Computed values

Compound; Symmetry; System; Theory; Result; observed
AlIn5As6; Cm; (010) surface, 19.1 Å film; PBEsol; γ_surf 0.55 J m⁻²; -
K2WO4; C2/m; neutral potassium vacancy (site 2 of 2), relative to the pure elements, supercell of 28 atoms; r2SCAN; energy of formation 5.72 eV; -
SiGe2N4; I-42d; -; PBEsol; alloy formation enthalpy from the I-43d parent compounds Ge3N4 and Si3N4 -4.238 meV per atom; -
ScAl2N3 (0001) surface; P-3m1; film thickness 12.7 Å; PBE; γ_surf 0.74 J m⁻²; -
WTiMo2Te8; Cm; -; optB88-vdW; density of states within about 0.4 eV of the Fermi energy 0.398 states/eV per atom; -
HfSnSiGeO8; Imm2; -; PBEsol; computed band gap 1.96 eV; -
Heusler MnRh2Sn; -; -; PBEsol; volume per atom 15.0 Å³/atom; volume = 15.27 Å³/atom (diffraction)
NaMo3Se3 (0001) surface; P6_3/m; film thickness 6.8 Å; PBE; γ_surf 0.88 J m⁻²; -